{"compound": "RuCoNi2Si8", "space_group": "R-3m", "system": "at 3 GPa", "method": "r2SCAN meta-GGA", "lattice constant a [Å]": 3.787, "lattice constant c [Å]": 37.83, "density [g/cm³]": 5.324, "mean distance to the nearest neighbour [Å]": 2.308, "shortest distance from Si to its first shell of neighbours [Å]": 2.263, "longest distance from Si to its first shell of neighbours [Å]": 2.904}
{"compound": "CsTcF6", "space_group": "R-3m", "system": "+1.5% biaxial strain in the (0001) plane", "method": "r2SCAN meta-GGA", "lattice constant a [Å]": 5.721, "lattice constant c [Å]": 15.43, "density [g/cm³]": 3.927, "mean distance to the nearest neighbour [Å]": 2.046, "shortest distance from F to its first shell of neighbours [Å]": 1.878, "longest distance from F to its first shell of neighbours [Å]": 1.878}
{"compound": "Ba₂ScBiN₆", "space_group": "P4/mmm", "system": "uniaxially strained by +0.8% along [110]", "method": "r2SCAN meta-GGA", "lattice constant a [Å]": 4.344, "lattice constant c [Å]": 8.567, "density [g/cm³]": 6.294, "mean distance to the nearest neighbour [Å]": 2.325, "shortest distance from Sc to its first shell of neighbours [Å]": 2.125, "longest distance from Sc to its first shell of neighbours [Å]": 2.172}
{"compound": "PuGe", "space_group": "Pnma", "system": "+0.5% biaxial strain in the (100) plane", "method": "DFT (PBEsol)", "lattice constant a [Å]": 8.409, "lattice constant b [Å]": 4.002, "lattice constant c [Å]": 5.275, "density [g/cm³]": 11.85, "mean distance to the nearest neighbour [Å]": 2.787, "shortest distance from Pu to its first shell of neighbours [Å]": 2.946}
{"compound": "Nb6Cr5Ni", "space_group": "Immm", "method": "r2SCAN meta-GGA", "lattice constant a [Å]": 4.369, "lattice constant b [Å]": 6.164, "lattice constant c [Å]": 13.04, "density [g/cm³]": 8.285, "mean distance to the nearest neighbour [Å]": 2.655, "shortest distance from Ni to its first shell of neighbours [Å]": 2.692}
{"compound": "MnS₆F₂", "space_group": "C2/m", "system": "-1.2% biaxial strain parallel to (010)", "method": "r²SCAN+rVV10", "lattice constant a [Å]": 8.830, "lattice constant b [Å]": 10.57, "lattice constant c [Å]": 3.502, "density [g/cm³]": 2.899, "mean distance to the nearest neighbour [Å]": 2.084, "shortest distance from Mn to its first shell of neighbours [Å]": 2.146}
{"compound": "Ag₅Cu₂", "space_group": "I4/mmm", "method": "r2SCAN meta-GGA", "lattice constant a [Å]": 2.879, "lattice constant c [Å]": 26.37, "density [g/cm³]": 10.12, "mean distance to the nearest neighbour [Å]": 2.705}
{"compound": "thortveitite-type indium germanate", "space_group": "C2/m", "measured": "a = 6.647, b = 8.773, c = 4.918 Å (300 K, X-ray diffraction, on the paper's own axes)", "method": "HSE06 hybrid DFT", "lattice constant a [Å]": 6.684, "lattice constant b [Å]": 8.845, "lattice constant c [Å]": 4.951, "density [g/cm³]": 5.661, "mean distance to the nearest neighbour [Å]": 1.811, "β of the conventional cell [°]": 102.6}
{"compound": "Lu3SnC", "space_group": "Pm-3m", "method": "r2SCAN meta-GGA", "lattice constant a [Å]": 4.738, "density [g/cm³]": 10.23, "mean distance to the nearest neighbour [Å]": 2.565}
{"compound": "Mg₂CdZnO₄", "space_group": "Cmmm", "method": "r2SCAN meta-GGA", "lattice constant a [Å]": 6.205, "lattice constant b [Å]": 8.783, "lattice constant c [Å]": 3.087, "density [g/cm³]": 5.733, "mean distance to the nearest neighbour [Å]": 2.152}
{"compound": "VReSe₄", "space_group": "Cm", "system": "under an applied pressure of 2 GPa", "method": "r²SCAN+D3(BJ)", "lattice constant a [Å]": 12.71, "lattice constant b [Å]": 3.227, "lattice constant c [Å]": 5.787, "density [g/cm³]": 7.924, "mean distance to the nearest neighbour [Å]": 2.472, "shortest distance from Se to its first shell of neighbours [Å]": 2.429}
{"compound": "HfZrSi4C6", "space_group": "Cm", "system": "+1% biaxial strain in the (001) plane", "method": "HSE06 hybrid DFT", "lattice constant a [Å]": 5.621, "lattice constant b [Å]": 9.977, "lattice constant c [Å]": 5.505, "density [g/cm³]": 5.188, "mean distance to the nearest neighbour [Å]": 1.931, "shortest distance from Hf to its first shell of neighbours [Å]": 2.119}
{"compound": "GaCu2Ag", "space_group": "P4/mmm", "method": "DFT (PBEsol)", "remark": "doubtful", "lattice constant a [Å]": 4.011, "lattice constant c [Å]": 3.367}
{"compound": "MnFe2B4", "space_group": "Immm", "method": "DFT (PBEsol)", "lattice constant a [Å]": 2.868, "lattice constant b [Å]": 2.933, "lattice constant c [Å]": 12.58, "density [g/cm³]": 6.584, "mean distance to the nearest neighbour [Å]": 1.897}
{"compound": "TiSiC₂", "space_group": "P6₃mc", "system": "uniaxially strained by +0.75% along [11-20]", "method": "r2SCAN meta-GGA", "lattice constant a [Å]": 3.185, "lattice constant c [Å]": 10.66, "density [g/cm³]": 3.529, "mean distance to the nearest neighbour [Å]": 1.930, "shortest distance from Ti to its first shell of neighbours [Å]": 1.998, "longest distance from Ti to its first shell of neighbours [Å]": 2.078}
{"compound": "Sc₄AsTe₃", "space_group": "Cmmm", "method": "r2SCAN meta-GGA", "lattice constant a [Å]": 8.272, "lattice constant b [Å]": 11.62, "lattice constant c [Å]": 4.064, "density [g/cm³]": 5.421, "mean distance to the nearest neighbour [Å]": 2.794}
{"compound": "FePtNi14", "space_group": "Amm2", "system": "-0.75% biaxial strain in the (100) plane", "method": "DFT (PBEsol)", "lattice constant a [Å]": 8.133, "lattice constant b [Å]": 4.935, "lattice constant c [Å]": 8.527, "density [g/cm³]": 10.41, "mean distance to the nearest neighbour [Å]": 2.446, "shortest distance from Fe to its first shell of neighbours [Å]": 2.455}
{"compound": "Al₆Te₇Se", "space_group": "Pm", "method": "r²SCAN+D3(BJ)", "lattice constant a [Å]": 7.010, "lattice constant b [Å]": 3.955, "lattice constant c [Å]": 13.56, "density [g/cm³]": 5.074, "mean distance to the nearest neighbour [Å]": 2.663, "β of the conventional cell [°]": 99.27}
{"compound": "NbPt₂Se₄Te₂", "space_group": "Cm", "system": "uniaxially strained by -1% along [010]", "method": "r²SCAN+rVV10", "lattice constant a [Å]": 19.16, "lattice constant b [Å]": 3.667, "lattice constant c [Å]": 6.088, "density [g/cm³]": 8.185, "mean distance to the nearest neighbour [Å]": 2.548, "shortest distance from Se to its first shell of neighbours [Å]": 2.445}
{"compound": "barium metaniobate", "space_group": "Pmma", "system": "+1.2% biaxial strain parallel to (001)", "measured": "unstrained BaNb2O6 (orthorhombic): density 5.44 g/cm³ (298 K)", "method": "r2SCAN meta-GGA", "lattice constant a [Å]": 10.63, "lattice constant b [Å]": 3.970, "lattice constant c [Å]": 6.108, "density [g/cm³]": 5.399, "mean distance to the nearest neighbour [Å]": 2.057, "shortest distance from Ba to its first shell of neighbours [Å]": 2.814}
{"compound": "A15 V₃Au", "measured": "a = 4.883 Å (A15)", "method": "r2SCAN meta-GGA", "lattice constant a [Å]": 4.840, "density [g/cm³]": 10.25, "mean distance to the nearest neighbour [Å]": 2.491}
{"compound": "PbSnS₂", "space_group": "P2₁/m", "measured": "PbSnS2 (teallite, Pnma): density 6.36 g/cm³ (measured on mineral)", "method": "r²SCAN+rVV10", "lattice constant a [Å]": 6.262, "lattice constant b [Å]": 4.126, "lattice constant c [Å]": 8.333, "density [g/cm³]": 6.481, "mean distance to the nearest neighbour [Å]": 2.645, "β of the conventional cell [°]": 111.8}
{"compound": "ScIn₂Al₂N₅", "space_group": "R3m", "method": "r2SCAN meta-GGA", "lattice constant a [Å]": 3.335, "lattice constant c [Å]": 82.74, "density [g/cm³]": 4.984, "mean distance to the nearest neighbour [Å]": 1.996}
{"compound": "Yb₂Eu₂Bi₂O", "space_group": "I4/mmm", "system": "+3% biaxial strain parallel to (001)", "method": "DFT (PBEsol)", "lattice constant a [Å]": 4.801, "lattice constant c [Å]": 16.28, "density [g/cm³]": 9.591, "mean distance to the nearest neighbour [Å]": 2.708, "shortest distance from Bi to its first shell of neighbours [Å]": 3.270, "longest distance from Bi to its first shell of neighbours [Å]": 3.417}